Calculated properties

We ran r2SCAN meta-GGA on Ga3SnZr2 (space group Pmma, #51) and found that its volume is 19.1 Å³/atom.

When LiCd7PdRh15O32 (space group Cm) (gap: HSE06, wavelength: 589, thickness: 500) is calculated with r2SCAN with independent particles and HSE06's gap, at long wavelengths, the long-wavelength refractive index (IPA) is 2.62 and the Δn(ω→0) in the IPA is 0.051.

When CdI2O6 (space group Aea2, #41) is calculated with r2SCAN+rVV10, the formation enthalpy is -0.65 eV per atom.

As measured, MgMoO4 (C2/m) has a band gap of 4.97 eV (single crystal, optical absorption edge). When beta-MgMoO4 (space group C2/m, #12) is calculated with DD-r2SCANH with spin-orbit coupling, the calculated bandgap is 6.83 eV.

When Ba2Pt (space group Pnma, #62) is calculated with r2SCAN meta-GGA, the volume is 44.7 Å³/atom.

When (Me2N)2SiH2 (T = 150 °C) is calculated with B3LYP-D3(BJ) energies with OrbMol vibrations in transition-state theory, the log₁₀ S (selectivity for oxide) is 8.23.

When F6PbTi (space group R-3, #148) is calculated with r2SCAN meta-GGA, the net magnetization is 0.00 μ_B/atom.

When Ni4PbSn (space group I4/mmm, #139) is calculated with r2SCAN meta-GGA (remark: the magnetic order is undecided), the maximum local magnetic moment is 0.16 μB, the volume magnetization μ0M is 0.05 T, the abs(P(EF)) is 42 % and the magnetic energy difference ΔE = E_other − EFM (lowest-energy other order) is 0.0 meV per magnetic atom.

When F6InY (space group P2_1/m, #11) is calculated with r2SCAN+rVV10, the formation enthalpy is -3.68 eV per atom.

We ran DFT (PBE) on AuCaSb (space group P6_3/mmc, #194) and found that its net magnetization is 0.00 μ_B/atom.

We ran r2SCAN meta-GGA on BiHg2N3Zr4 (space group P-3m1, #164) and found that its formation enthalpy is -1.18 eV per atom.

When BiO4P (space group Pbcn, #60) is calculated with DD-r2SCANH with spin-orbit coupling, the Eg^dir − Eg (DD-r2SCANH) is 0.00 eV.